Task: estimate the r2SCAN+D3(BJ) result for K2SrH2Br2 [P4/mmm] (at 4 GPa).
Answer: calculated E_g 3.2 eV

Q: What does mBJ give for the yttrium aluminum nitride Y2AlN3 [Immm, orthorhombic]?
A: The calculated E_g is 1.5 eV.

Task: estimate the GW (G0W0 from PBE) result for cubic perovskite RbPbCl3 [Pm-3m, cubic] (pressure: 2 GPa).
Answer: calculated E_g 3.0 eV

Task: estimate the PBE0@PBE result for the tantalum niobium oxide TaNbO5 [Cm, monoclinic].
Answer: calculated E_g 4.7 eV

Task: estimate the PBE result for CdS [P63/mmc] (+2% biaxial strain in the (11-20) plane).
Answer: calculated E_g 0.4 eV
Measurements on unstrained CdS (P63mc) find a band gap of 2.42 eV.

Q: What does WC give for Hf3ZrCN3 [R3m, rhombohedral]?
A: The calculated E_g is 0.0 eV.

Q: What does r2SCAN give for ZrMoS4 [P-6m2] (-0.75% uniaxial strain along [11-20])?
A: The calculated E_g is 0.0 eV.

Q: What does PBEsol+D3(BJ) give for HgZn3S2Te2 [P3m1] (-0.5% biaxial strain in the (0001) plane)?
A: The calculated E_g is 0.0 eV.